Calculated properties

With PET-OMAD-S (machine-learned potential), we obtain for cubic Li2MoO4 (space group Fd-3m) a bulk modulus of 80 GPa.

With PET-OMat-S (machine-learned potential), we obtain for cubic ErYInCd (space group F-43m) a bulk modulus of 57 GPa.

With PET-OMat-S (machine-learned potential), we obtain for monoclinic HfTiS2Se2 (space group C2) a bulk modulus of 8 GPa.

With GGA-PBE, we obtain for hexagonal LaZn3Si2 (space group P6/mmm) a bulk modulus of 76 GPa.

Calculations on trigonal Ga2NP (space group P3m1) with GGA-PBEsol yield a bulk modulus of 112 GPa.

With MACE-MPA-0+D3(BJ) (machine-learned potential), we obtain for orthorhombic BaMgTi2O6 (space group Pmm2) a bulk modulus of 60 GPa.

Calculations on TiSiO4 (space group Cmmm) with GGA-PBE yield a bulk modulus of 235 GPa.

With PET-OMat-S (machine-learned potential), we obtain for monoclinic Pd2AuAg (space group C2/m) a bulk modulus of 136 GPa.

Calculations on PtNi3AuZn3 (space group P-4m2) with PET-OMat-S (machine-learned potential) yield a bulk modulus of 156 GPa.

With PET-OMAD-S+D3(BJ) (machine-learned potential), we obtain for orthorhombic ordered In0.75Al0.25Sb (space group Pmm2) a bulk modulus of 49 GPa.

With optB88-vdW, we obtain for trigonal InGaAlAs3 (space group P3m1) a bulk modulus of 57 GPa.

With RPBE, we obtain for tetragonal YInN2 (space group P4/mmm) a bulk modulus of 141 GPa.

Calculations on monoclinic RuNiAl2 (space group P21) with SevenNet-l3i5 (machine-learned potential) yield a bulk modulus of 161 GPa.

With PET-OMat-S (machine-learned potential), we obtain for cubic MgGdCo4 (space group F-43m) (remark: not the ground state) a bulk modulus of 105 GPa.

Calculations on hexagonal ScTl3C3 (space group P63/mmc) with PET-OMat-S (machine-learned potential) yield a bulk modulus of 83 GPa.

With revPBE+D3(BJ), we obtain for spinel CdAl2S4 (space group Fd-3m) a bulk modulus of 89 GPa. As measured, CdAl2S4 (I-4) has a bulk modulus of 44.6 GPa (powder, high-pressure X-ray diffraction).

With GFN1-xTB (tight binding), we obtain for rhombohedral ordered InP0.25As0.75 (space group R3m) a bulk modulus of 56 GPa.

Calculations on Ga5PAs4 (space group R3m) with PET-OMat-S (machine-learned potential) yield a bulk modulus of 63 GPa.

Calculations on HgSiNSb (space group P3m1) with GGA-PBE yield a bulk modulus of 60 GPa.

Calculations on monoclinic ScInYN3 (space group C2/m) with PET-OMat-S (machine-learned potential) yield a bulk modulus of 159 GPa.

With MACE-MPA-0 (machine-learned potential), we obtain for Ru5Pt (space group P-6m2) a bulk modulus of 323 GPa.

With PET-OMat-S (machine-learned potential), we obtain for cubic PrTl3 (space group Pm-3m) (remark: not the ground state) a bulk modulus of 43 GPa.

Calculations on cubic BeTe (space group Fm-3m) with PBE+D3(BJ) yield a bulk modulus of 75 GPa. In the lab, BeTe (zinc blende (B3), F-43m) shows a bulk modulus of 66.8 GPa (powder, 300 K).

Calculations on tetragonal ordered Ga0.2Sc0.8N (space group I4/m) with PET-MAD-S 1.6 (machine-learned potential) yield a bulk modulus of 198 GPa.

Calculations on monoclinic Al5PAs3Sb (space group Cm) with PET-MAD-S 1.6 (machine-learned potential) yield a bulk modulus of 65 GPa.

With PW91, we obtain for anatase HfO2 a bulk modulus of 184 GPa. Experiment gives HfO2 (PbCl2 type, Pnma) a bulk modulus of 340 GPa.

Calculations on TiMo3N4 (space group P-6m2) with MACE-MPA-0 (machine-learned potential) yield a bulk modulus of 365 GPa.

With GFN1-xTB (tight binding), we obtain for orthorhombic SiC (space group Imm2) a bulk modulus of 187 GPa. Experimentally, SiC (phase not stated) has a bulk modulus of 213 GPa (ceramic).

With PET-OMAD-S (machine-learned potential), we obtain for Zn7SeTe6 (space group R-3m) a bulk modulus of 63 GPa.

With PBE+D3(BJ), we obtain for rhombohedral Sc2F3Br3 (space group R3) a bulk modulus of 22 GPa.

With PET-OMat-S+D3(BJ) (machine-learned potential), we obtain for trigonal In6As5N (space group P31m) a bulk modulus of 60 GPa.

With PET-OMat-S (machine-learned potential), we obtain for rhombohedral Mg6As3Bi (space group R-3m) a bulk modulus of 42 GPa.